Computed values

Compound; Symmetry; System; Method; Remark; Result; measured
(110) B2 IrAl surface; -; film 16.9 angstroms in thickness; r²SCAN; -; work function 5.06 eV; -
(001) c-Na₃SbS₄ surface; -; film 14.2 angstroms in thickness; r²SCAN; -; computed band gap 2.55 eV; -
As₂Te₃; C2/m; sheet, 2L; PBE0@PBE; -; electron affinity 3.81 eV; -
ordered Ga₀.₅Al₀.₅N; -; (11-20) film, with a thickness of about 8 Å; PBEsol; -; computed band gap 2.06 eV; -
CoCrCl₆; -; sheet; vdW-DF2; -; electron affinity 6.10 eV; -
(010) Na₃Ag₂Cl₅ surface; Immm; film 11.0 angstroms in thickness; PBE; doubtful: it includes the strain energy of another functional's geometry; surface energy 0.11 J/m2; -
PbSi4C5; I-4; neutral C vacancy (4-fold site), 30-atom cell, from the pure elements; LDA; doubtful: it includes the strain energy of another functional's geometry; defect formation energy 4.80 eV; -
ordered NaAgSe₀.₅S₀.₅; P4mm; -; PET-OMAD-S (machine-learned potential); -; volume 20.2 Å³/atom; -
Ge₅SiP₆; Cm; sheet, 1L nanosheet; PBE+D3(BJ); -; electron affinity 3.99 eV; -
ordered NiGe₀.₅Si₀.₅; -; (010) film, roughly 12 angstroms thick, using the ordered phase's crystallographic axes, outermost germanium atoms replaced by tantalum; r²SCAN; -; density of states within about 0.2 eV of the Fermi level 0.530 states/eV per atom; -
rutile ZnF2; P42/mnm; (110) surface, 13.6 Å film; PBEsol; doubtful: it includes the strain energy of another functional's geometry; surface energy 0.45 J/m2; -
CV₂; -; (10-10) film, with a thickness of about 10 Å; SCAN; -; work function 3.32 eV; -
(112̄0) CoAgAl₄ surface; R3̄m; film 4.1 angstroms in thickness; PBE; -; surface energy 1.18 J/m2; -
(100) ordered Hf₀.₅Ti₀.₅O₂ surface; I4̄m2; film 3.9 angstroms in thickness; PBEsol; -; ionization energy 7.22 eV; -
CuRh₂Se₄; I4₁/amd; -; PBEsol; -; "lattice constant a 7.231 Å; lattice constant c 10.23 Å"; -
Ti2CGe MAX phase; P63/mmc; -; PBEsol; -; density of states within about 0.4 eV of the Fermi level 0.387 states/eV per atom; -
RuNiGe2; P21; (001) surface, 4.7 Å film; SevenNet-l3i5 (machine-learned potential); -; surface energy 0.87 J/m2; -
(112̄0) CuPt-ordered Ga₀.₅Al₀.₅As surface; -; film 10.0 angstroms in thickness; revPBE+D3(BJ); -; electron affinity 4.12 eV; -
Cd2HgS2Se; P3m1; (11-20) surface, 6.4 Å film; HSE06@PBE; -; ionization energy 6.34 eV; -
Cd₅HgS₃Te₃; P3m1; As_{Te} (site 2 of 3), 1/9 substitution; r²SCAN; doubtful; "net spin moment of the cell 0.311 μB; largest spin moment on one atom 0.049 μB"; -
Li2CoCl4; Cmmm; -; r²SCAN; -; largest spin moment on one atom 2.601 μB; ordered moment 2.1 μB (for Co, 1.5 K, zero-field neutron powder diffraction)
(0001) A-type Lu₂O₃ surface; -; film 11.5 angstroms in thickness; revPBE+D3; -; computed smallest direct gap 3.859 eV; bulk Lu2O3 (Ia-3): band gap 5.5 eV
2H-LiNbS2; P63/mmc; -; CHGNet 0.3.0 (machine-learned potential); -; volume 15.9 Å³/atom; volume 15.49 Å³/atom (diffraction)
(112̄0) ordered GaP₀.₅As₀.₅ surface; R3m; film 7.8 angstroms in thickness; LDA; -; electron affinity 4.36 eV; -